Crystal & Space group & Method & Remark & Result & measured \\
\hline
PdCu$_2$Ir$_2$ & R-3m, No. 166 & mBEEF & - & density of states N(E) averaged over approximately E$_F$ ± 0.2 eV 0.705 states/eV per atom & - \\
CuAu$_2$Ti & P4/mmm, No. 123 & HSE06 hybrid DFT & - & magnetic moment per atom 0.27 μB/atom & - \\
Ti8Si5C & I-4 & PET-OMat-S (machine-learned potential) & without LO-TO splitting & highest-frequency Γ mode without LO–TO splitting 502 cm^-1 & - \\
V$_2$W & Fd-3m, No. 227 & r2SCAN meta-GGA & - & density 11.22 g/cc; nearest-neighbor distance averaged over all atoms 2.605 Å; cell length a 6.968 Å; average distance from the W site to its 16 nearest neighbors 2.921 Å & - \\
GaSc$_2$Y$_3$N$_6$ & Cmmm, No. 65 & DFT (PBEsol) & without LO-TO splitting & highest-frequency Γ mode without LO–TO splitting 555 cm^-1 & - \\
WZr$_2$S$_2$Se$_4$ & P3m1, No. 156 & HISS & - & computed electronic band gap 0.00 eV & - \\
BiIr2Zr2Sb & P-4m2 & HSE06 hybrid DFT & - & computed min. direct gap 1.733 eV & - \\
ordered InAs$_{0.75}$Sb$_{0.25}$ & Pmm2, No. 25 & MS-PBEl & - & E$_{form}$ -0.20 eV atom⁻¹ & - \\
YZr2Au & P4mm & r2SCAN meta-GGA & - & ab-plane ρ × λ 12.58 10⁻¹⁶ Ω m²; ρλ figure of merit for c-axis transport 31.82 10⁻¹⁶ Ω m² & - \\
Rh$_3$Mg$_3$Ge & R-3m, No. 166 & AM05 & - & E$_{form}$ -0.47 eV atom⁻¹ & - \\
VMgO$_3$ & Cmcm, No. 63 & DFT (PBEsol) & without LO-TO splitting & highest-frequency Γ mode without LO–TO splitting 980 cm^-1 & - \\
alpha-vanadia & - & rVV10 & - & atomic volume 12.9 A^3/atom & volume = 12.91 Å³/atom (diffraction) \\
Ag$_2$MgSiSe$_4$ & Pmn2$_1$, No. 31 & HSE06 hybrid DFT & - & m$_e$* 0.18 m_0 & - \\
Zn$_2$Cu$_2$MgSr & P-3m1, No. 164 & DFT-LDA & - & atomic volume 18.1 A^3/atom & - \\
ordered Cd$_{0.6}$Hg$_{0.4}$Te & R3m, No. 160 & PET-MAD-S 1.6 (machine-learned potential) & without LO-TO splitting & highest-frequency Γ mode without LO–TO splitting 155 cm^-1 & - \\
RbTaOBr4 & C2 & rSCAN & doubtful: it includes the strain energy of another functional's geometry & E$_{form}$ -1.86 eV atom⁻¹ & - \\